Q: What does DFT-PBEsol give for LiIrS2O8 (C2/m, No. 12)?
A: The volume is 11.3 Å³ per atom.

Q: What does DFT (r2SCAN) give for Ag6PdNa (Fm-3m, No. 225)?
A: The volume is 17.3 Å³ per atom.

Task: estimate the DFT (r2SCAN) result for InBi2NaO6 (P3, No. 143).
Answer: volume 13.8 Å³ per atom

Q: What does DFT (r2SCAN) give for NaY3SiS7 (P63)?
A: The volume is 20.5 Å³ per atom.
Experimentally, it has a volume of 19.64 Å³/atom (diffraction).

Task: estimate the DFT (r2SCAN) result for NbTiBa2O6 (Fm-3m, No. 225).
Answer: volume 13.3 Å³ per atom

Task: estimate the r2SCAN+rVV10 result for AgSc4C2I (R-3m, No. 166).
Answer: volume 17.9 Å³ per atom

Task: estimate the r2SCAN+rVV10 result for Hg2Zn2S3O12 (C2/c, No. 15).
Answer: volume 13.4 Å³ per atom

Task: estimate the r2SCAN+rVV10 result for Pb2GaCs (P4/mmm, No. 123).
Answer: volume 43.0 Å³ per atom

Task: estimate the DFT-PBEsol result for Li3NaCsCl5 (Pm, No. 6).
Answer: volume 23.7 Å³ per atom

Q: What does DFT (r2SCAN) give for LiNaO2 (P63/mmc, No. 194)?
A: The volume is 10.1 Å³ per atom.

Task: estimate the r2SCAN+rVV10 result for HgGa2Se2 (P-6m2).
Answer: volume 26.1 Å³ per atom

Q: What does r2SCAN+D4 give for GeBrF (P21/c)?
A: The volume is 23.9 Å³ per atom.

Q: What does DFT-PBEsol give for Lu2Ir2Al (Immm)?
A: The volume is 18.8 Å³ per atom.

Task: estimate the DFT (r2SCAN) result for Ti2Sr2O5 (P42/mmc, No. 131).
Answer: volume 13.3 Å³ per atom

Task: estimate the DFT (r2SCAN) result for BiSrNaF6 (P3, No. 143).
Answer: volume 13.7 Å³ per atom

Task: estimate the r2SCAN+rVV10 result for CsBr4Cl (P21/m, No. 11).
Answer: volume 35.8 Å³ per atom

Q: What does r2SCAN+rVV10 give for Na3H3TeSe2 (P3m1)?
A: The volume is 20.3 Å³ per atom.

Task: estimate the r2SCAN+rVV10 result for Ta2KO5 (Cmmm, No. 65).
Answer: volume 12.3 Å³ per atom

Task: estimate the BEEF-vdW result for Ca6N (P-3m1).
Answer: volume 33.9 Å³ per atom

Task: estimate the DFT (r2SCAN) result for Pd2ScLi (Fm-3m, No. 225).
Answer: volume 15.7 Å³ per atom

Task: estimate the DFT (r2SCAN) result for PbF4 (I4/mmm).
Answer: volume 14.7 Å³ per atom
When it is measured, the volume is 14.48 Å³/atom (diffraction).

Task: estimate the r2SCAN+rVV10 result for GaInK2Te4 (I-42m, No. 121).
Answer: volume 32.8 Å³ per atom

Q: What does r2SCAN+rVV10 give for VLi2O2N (C2/c, No. 15)?
A: The volume is 11.2 Å³ per atom.

Task: estimate the DFT (r2SCAN) result for PrH2F (I4/mmm, No. 139).
Answer: volume 10.9 Å³ per atom

Q: What does DFT (r2SCAN) give for Pb2Sc4C (I4/mmm, No. 139)?
A: The volume is 21.7 Å³ per atom.

Task: estimate the DFT (r2SCAN) result for elpasolite InKCs2F6.
Answer: volume 19.8 Å³ per atom

Q: What does r2SCAN+rVV10 give for Ti2O7C4 (Cmmm, No. 65)?
A: The volume is 12.4 Å³ per atom.

Task: estimate the DFT (r2SCAN) result for BiNaPo2 (R-3m, No. 166).
Answer: volume 35.5 Å³ per atom

Task: estimate the r2SCAN+rVV10 result for SnInPbTe3 (P3m1, No. 156).
Answer: volume 31.7 Å³ per atom

Task: estimate the DFT (r2SCAN) result for BeTa2B2 (P4/mbm, No. 127).
Answer: volume 10.8 Å³ per atom

Q: What does DFT (r2SCAN) give for Be2Ni2YC (I4/mmm, No. 139)?
A: The volume is 12.2 Å³ per atom.

Q: What does r2SCAN+rVV10 give for GaBiCl6 (P1, No. 1)?
A: The volume is 28.4 Å³ per atom.